Simulation summary

[r²SCAN] Ag3PSe4 [Pmn21]: hydrostatic pressure coefficient of the energy gap = 24.8 meV/GPa, theoretical hydrostatic deformation potential of the gap (dE_g/dlnV) = -1.02 eV, theoretical direct-gap volume deformation potential aV = -1.99 eV, inverse volume compressibility = 41.1 GPa
[r2SCAN+U] SrCaCrNbO6 [Pc, no. 7]: hydrostatic pressure coefficient of the energy gap = -4.5 meV/GPa, theoretical hydrostatic deformation potential of the gap (dE_g/dlnV) = 0.80 eV, theoretical direct-gap volume deformation potential aV = 0.77 eV, fractional change in magnetic moment per fractional change in volume = 0.21, inverse volume compressibility = 179 GPa
[r²SCAN] strontium zinc oxysulfide [P63mc, no. 186]: hydrostatic pressure coefficient of the energy gap = 50.8 meV/GPa, theoretical hydrostatic deformation potential of the gap (dE_g/dlnV) = -3.53 eV, theoretical direct-gap volume deformation potential aV = -3.53 eV, inverse volume compressibility = 69.5 GPa
[r²SCAN] ZnPdPt2O6 [Cmmm]: hydrostatic pressure coefficient of the energy gap = 15.8 meV/GPa, theoretical hydrostatic deformation potential of the gap (dE_g/dlnV) = -3.42 eV, theoretical direct-gap volume deformation potential aV = -3.49 eV, inverse volume compressibility = 216 GPa
[r2SCAN+rVV10] LaSeCl [Pnma, no. 62]: hydrostatic pressure coefficient of the energy gap = -26.3 meV/GPa, theoretical hydrostatic deformation potential of the gap (dE_g/dlnV) = 1.87 eV, theoretical direct-gap volume deformation potential aV = 1.87 eV, inverse volume compressibility = 71.0 GPa
[r2SCAN+rVV10] ordered WSe0.5S1.5 [P-6m2, no. 187]: hydrostatic pressure coefficient of the energy gap = -29.6 meV/GPa, theoretical hydrostatic deformation potential of the gap (dE_g/dlnV) = 1.21 eV, theoretical direct-gap volume deformation potential aV = -1.76 eV, inverse volume compressibility = 40.9 GPa
[r2SCAN+U] CuCr3(PO4)4 [Pm, no. 6]: hydrostatic pressure coefficient of the energy gap = -18.9 meV/GPa, theoretical hydrostatic deformation potential of the gap (dE_g/dlnV) = 1.58 eV, theoretical direct-gap volume deformation potential aV = 1.58 eV, fractional change in magnetic moment per fractional change in volume = -0.05, inverse volume compressibility = 83.9 GPa
[r²SCAN] Y2OSe2 [Ibam, no. 72]: hydrostatic pressure coefficient of the energy gap = -35.8 meV/GPa, theoretical hydrostatic deformation potential of the gap (dE_g/dlnV) = 3.03 eV, theoretical direct-gap volume deformation potential aV = 2.83 eV, inverse volume compressibility = 84.7 GPa
[r²SCAN] Dy2SnS5 [Pbam, no. 55] (remark: 4f levels left out): hydrostatic pressure coefficient of the energy gap = 10.8 meV/GPa, theoretical hydrostatic deformation potential of the gap (dE_g/dlnV) = -0.92 eV, theoretical direct-gap volume deformation potential aV = -1.21 eV, inverse volume compressibility = 85.0 GPa
[r2SCAN+U] FePO4 [P6422]: hydrostatic pressure coefficient of the energy gap = 44.6 meV/GPa, theoretical hydrostatic deformation potential of the gap (dE_g/dlnV) = -4.61 eV, theoretical direct-gap volume deformation potential aV = -4.30 eV, fractional change in magnetic moment per fractional change in volume = 0.03, inverse volume compressibility = 103 GPa; vs expt.: FePO4 (P3121): bulk modulus 24.2 GPa (high-pressure neutron powder diffraction)
[r2SCAN+rVV10] In2SnSe4 [P-42m, no. 111]: hydrostatic pressure coefficient of the energy gap = -67.8 meV/GPa, theoretical hydrostatic deformation potential of the gap (dE_g/dlnV) = 1.94 eV, theoretical direct-gap volume deformation potential aV = 2.99 eV, inverse volume compressibility = 28.5 GPa
[r²SCAN] gadolinium oxytelluride [I4/mmm, no. 139]: hydrostatic pressure coefficient of the energy gap = 20.3 meV/GPa, theoretical hydrostatic deformation potential of the gap (dE_g/dlnV) = -1.65 eV, theoretical direct-gap volume deformation potential aV = -0.97 eV, fractional change in magnetic moment per fractional change in volume = 0.01, inverse volume compressibility = 81.2 GPa
[r²SCAN] BaGaSbO5 [C2/c]: hydrostatic pressure coefficient of the energy gap = 80.2 meV/GPa, theoretical hydrostatic deformation potential of the gap (dE_g/dlnV) = -8.97 eV, theoretical direct-gap volume deformation potential aV = -8.42 eV, inverse volume compressibility = 112 GPa
[r²SCAN] BaRhTaO6 [P312]: hydrostatic pressure coefficient of the energy gap = -4.8 meV/GPa, theoretical hydrostatic deformation potential of the gap (dE_g/dlnV) = 0.42 eV, theoretical direct-gap volume deformation potential aV = 0.42 eV, fractional change in magnetic moment per fractional change in volume = 0.16, inverse volume compressibility = 88.8 GPa
[r²SCAN] beta-silver metavanadate [Cm, no. 8]: hydrostatic pressure coefficient of the energy gap = -33.7 meV/GPa, theoretical hydrostatic deformation potential of the gap (dE_g/dlnV) = 2.61 eV, theoretical direct-gap volume deformation potential aV = 2.56 eV, inverse volume compressibility = 77.5 GPa
[r²SCAN] K3NaMo2O8 [C2/c, no. 15]: hydrostatic pressure coefficient of the energy gap = -34.2 meV/GPa, theoretical hydrostatic deformation potential of the gap (dE_g/dlnV) = 1.02 eV, theoretical direct-gap volume deformation potential aV = 0.62 eV, inverse volume compressibility = 29.8 GPa
[r²SCAN] langasite-type SNGS: hydrostatic pressure coefficient of the energy gap = 25.9 meV/GPa, theoretical hydrostatic deformation potential of the gap (dE_g/dlnV) = -2.67 eV, theoretical direct-gap volume deformation potential aV = -2.15 eV, inverse volume compressibility = 103 GPa
[r2SCAN+rVV10] C8H8Br2N2O3 [Cc, no. 9]: hydrostatic pressure coefficient of the energy gap = -111 meV/GPa, theoretical hydrostatic deformation potential of the gap (dE_g/dlnV) = 1.56 eV, theoretical direct-gap volume deformation potential aV = 1.43 eV, inverse volume compressibility = 14.1 GPa
[r2SCAN+rVV10] C11H10ClCuN3O2 [P-1]: hydrostatic pressure coefficient of the energy gap = 18.4 meV/GPa, theoretical hydrostatic deformation potential of the gap (dE_g/dlnV) = -0.27 eV, theoretical direct-gap volume deformation potential aV = -0.24 eV, inverse volume compressibility = 14.9 GPa
[r2SCAN+rVV10] arsenic(III) sulfide [C2/m, no. 12]: hydrostatic pressure coefficient of the energy gap = 16.5 meV/GPa, theoretical hydrostatic deformation potential of the gap (dE_g/dlnV) = -0.30 eV, theoretical direct-gap volume deformation potential aV = 0.55 eV, inverse volume compressibility = 18.4 GPa; vs expt.: As2S3 (P21/c): pressure slope of the gap -140 meV/GPa (from the optical gap); As2S3 (amorphous): bulk modulus 13 GPa (adiabatic)
[r²SCAN] CuGaOS [P21/c, no. 14]: hydrostatic pressure coefficient of the energy gap = 115 meV/GPa, theoretical hydrostatic deformation potential of the gap (dE_g/dlnV) = -7.39 eV, theoretical direct-gap volume deformation potential aV = -7.79 eV, inverse volume compressibility = 64.0 GPa
[r2SCAN+U] Cr4OF11 [P1, no. 1]: hydrostatic pressure coefficient of the energy gap = -1.1 meV/GPa, theoretical hydrostatic deformation potential of the gap (dE_g/dlnV) = 0.05 eV, fractional change in magnetic moment per fractional change in volume = 0.06, inverse volume compressibility = 46.1 GPa
[r²SCAN] SrGeSeO6 [P-31c, no. 163]: hydrostatic pressure coefficient of the energy gap = 53.8 meV/GPa, theoretical hydrostatic deformation potential of the gap (dE_g/dlnV) = -6.10 eV, theoretical direct-gap volume deformation potential aV = -6.14 eV, inverse volume compressibility = 113 GPa
[r2SCAN+rVV10] K4NiAs2 [R-3m, no. 166]: hydrostatic pressure coefficient of the energy gap = -6.2 meV/GPa, theoretical hydrostatic deformation potential of the gap (dE_g/dlnV) = 0.11 eV, theoretical direct-gap volume deformation potential aV = 0.00 eV, fractional change in magnetic moment per fractional change in volume = 0.04, inverse volume compressibility = 18.3 GPa
[r²SCAN] Y2MoO3(SeO3)3 [P-1, no. 2]: hydrostatic pressure coefficient of the energy gap = -1.6 meV/GPa, theoretical hydrostatic deformation potential of the gap (dE_g/dlnV) = 0.13 eV, theoretical direct-gap volume deformation potential aV = -0.22 eV, inverse volume compressibility = 80.8 GPa
[r²SCAN] La3FeGaS7 [P63, no. 173]: hydrostatic pressure coefficient of the energy gap = -8.2 meV/GPa, theoretical hydrostatic deformation potential of the gap (dE_g/dlnV) = 0.48 eV, theoretical direct-gap volume deformation potential aV = 0.29 eV, fractional change in magnetic moment per fractional change in volume = 0.19, inverse volume compressibility = 58.1 GPa
[r2SCAN+rVV10] CoC6O2N6H8 [C2/m]: hydrostatic pressure coefficient of the energy gap = -22.2 meV/GPa, theoretical hydrostatic deformation potential of the gap (dE_g/dlnV) = 0.48 eV, theoretical direct-gap volume deformation potential aV = 0.45 eV, fractional change in magnetic moment per fractional change in volume = -0.03, inverse volume compressibility = 21.6 GPa
[r²SCAN] In3GaP4 [P-43m]: hydrostatic pressure coefficient of the energy gap = 85.7 meV/GPa, theoretical hydrostatic deformation potential of the gap (dE_g/dlnV) = -6.20 eV, theoretical direct-gap volume deformation potential aV = -6.20 eV, inverse volume compressibility = 72.3 GPa
[r2SCAN+U] Sr2TaVO6 [I4/m, no. 87]: hydrostatic pressure coefficient of the energy gap = -13.3 meV/GPa, theoretical hydrostatic deformation potential of the gap (dE_g/dlnV) = 2.29 eV, theoretical direct-gap volume deformation potential aV = 1.72 eV, fractional change in magnetic moment per fractional change in volume = 0.30, inverse volume compressibility = 173 GPa
[r2SCAN+rVV10] Cs2Be2S3 [C2/c, no. 15]: hydrostatic pressure coefficient of the energy gap = -70.8 meV/GPa, theoretical hydrostatic deformation potential of the gap (dE_g/dlnV) = 1.36 eV, theoretical direct-gap volume deformation potential aV = 0.54 eV, inverse volume compressibility = 19.3 GPa
[r2SCAN+rVV10] CoFeSe2 [P-4m2, no. 115]: hydrostatic pressure coefficient of the energy gap = -53.3 meV/GPa, theoretical hydrostatic deformation potential of the gap (dE_g/dlnV) = 1.40 eV, theoretical direct-gap volume deformation potential aV = 1.14 eV, fractional change in magnetic moment per fractional change in volume = 0.24, inverse volume compressibility = 26.3 GPa
[r²SCAN] Sr2ZnSnS5 [Cmc21, no. 36]: hydrostatic pressure coefficient of the energy gap = -20.4 meV/GPa, theoretical hydrostatic deformation potential of the gap (dE_g/dlnV) = 0.92 eV, theoretical direct-gap volume deformation potential aV = 0.92 eV, inverse volume compressibility = 44.9 GPa